Computed values

[PET-OMat-S (machine-learned potential)] tetragonal AlNiCuTi (space group #99): shear modulus (Hill average) = 30.49 GPa, Young's modulus (Hill average) = 85.02 GPa, elastic constant C11 = 137.0 GPa, elastic constant C12 = 134.4 GPa, elastic constant C13 = 126.0 GPa, elastic constant C33 = 164.6 GPa
[MACE-MPA-0 (machine-learned potential)] tetragonal Al2Pt (space group #123): shear modulus (Hill average) = 41.00 GPa, Young's modulus (Hill average) = 111.4 GPa, elastic constant C11 = 232.9 GPa, elastic constant C12 = 46.09 GPa, elastic constant C13 = 99.13 GPa, elastic constant C33 = 228.5 GPa
[PBE] perovskite TaKO3: shear modulus (Hill average) = 123.1 GPa, Young's modulus (Hill average) = 302.9 GPa, elastic constant C11 = 416.9 GPa, elastic constant C12 = 72.05 GPa, elastic constant C44 = 98.03 GPa [lab value: shear modulus = 124 GPa, Young's modulus = 316 GPa, C11 = 434.4 GPa (cubic perovskite, single crystal, Brillouin scattering), C12 = 103 GPa (cubic, single crystal, 298 K), C44 = 109 GPa (at room temperature)]
[PET-OMAD-S (machine-learned potential)] hexagonal Mo4TaCN4 (space group #187): shear modulus (Hill average) = 161.8 GPa, Young's modulus (Hill average) = 417.2 GPa, elastic constant C11 = 527.1 GPa, elastic constant C12 = 201.2 GPa, elastic constant C13 = 220.7 GPa, elastic constant C33 = 651.8 GPa